## monoclinic CrMo7N8 [Cm, monoclinic], (001)-plane biaxial strain: -1.5%, cell clamped out of plane
GGA-PBE results
mean distance to the nearest neighbour: 2.107 Å
shortest distance from Cr to its first shell of neighbours: 2.046 Å
longest distance from Cr to its first shell of neighbours: 2.171 Å

## GeBi4Te7 [P-3m1]
GW (G0W0@PBE) results
calculated band gap: 0.62 eV
experiment: band gap = 0.21 eV (electrical resistivity)

## trigonal As2In3P [P3m1, trigonal]
GGA-PBEsol results
remark: doubtful
elastic constant C44: 23.94 GPa
Poisson's ratio (Hill average): 0.307
Vickers hardness (empirical estimate): 3.948 GPa
longitudinal speed of sound in a polycrystal: 4.196 km/s
transverse speed of sound in a polycrystal: 2.215 km/s
elastic Debye temperature: 244.9 K

## CsCl-type RuSi
MS2 results
volume: 12.4 Å³ per atom

## trigonal zinc sulfide [P3m1, trigonal]
GGA-PBE results
energy of formation: -0.80 eV per atom
experiment: ZnS (F-43m): formation enthalpy = -205.98 kJ/mol (298 K, more stable of two crystalline forms)

## siderite (iron carbonate) [R-3c, rhombohedral]
PET-OMat-S (machine-learned potential) results
volume: 10.2 Å³ per atom
experiment: volume = 9.77 Å³/atom (diffraction)

## TiV2RuO6 [R3]
GGA-PBEsol results
net moment: 0.40 μB per atom

## cubic lead titanate, starting from the Pm-3m structure
r²SCAN results
remark: doubtful: it includes the strain energy of another functional's geometry
energy relative to the P4mm structure: 27.54 meV/atom

## orthorhombic LiMnO4Sn [Pmc21, orthorhombic], AFM, alternating (001) planes
revTPSS results
largest spin moment on one atom: 3.661 μB

## Fe4MnO8 [C2/m]
PBE+U results
volume: 12.2 Å³ per atom

## monoclinic GeMg2N4Sn [Pc, monoclinic]
GGA-PBE results
lattice constant a: 5.382 Å
lattice constant b: 6.819 Å
lattice constant c: 5.743 Å
density: 4.664 g/cm³
mean distance to the nearest neighbour: 1.983 Å
β of the conventional cell: 90.02 °

## Fe3Pt4Ni5 [Amm2], +4.5% biaxial strain in the (010) plane
PET-OMat-S (machine-learned potential) results
volume: 13.6 Å³ per atom

## hexagonal PbS2Zn [P-6m2, hexagonal]
rVV10 results
lattice constant a: 3.931 Å
lattice constant c: 16.94 Å
density: 4.934 g/cm³
mean distance to the nearest neighbour: 2.497 Å

## tetragonal Ba3HfO9Pb2 [P4/mmm, tetragonal], at p = 3 GPa
GGA-PBEsol results
volume: 14.9 Å³ per atom

## orthorhombic IrMoPtW [Pmm2, orthorhombic], uniaxial strain ∥ [001]: +2%
GGA-PBE results
remark: doubtful
energy relative to the unstrained cell: 8.439 meV/atom

## tetragonal Pb2SeTe [P-4m2, tetragonal]
GGA-PBEsol results
lowest optical phonon at the zone centre (negative if imaginary): 12.71 cm⁻¹